Formula, Space group, System, Theory, V/N [Å3/atom], lab value
hexagonal graphite (C), -, -, rev-vdW-DF2, 9, volume 8.82 Å³/atom (diffraction)
titanium tantalum vanadium carbide Ti2TaVC4, #12, -4.5% isotropic strain within the (001) plane, GFN1-xTB (tight binding), 8, -
Li2RhGa intermetallic, #216, -, MACE-MPA-0 (machine-learned potential), 14, volume 13.72 Å³/atom (diffraction)
Zr3N2O3, #63, +1.2% isotropic strain within the (001) plane, SevenNet-0 (machine-learned potential), 15, -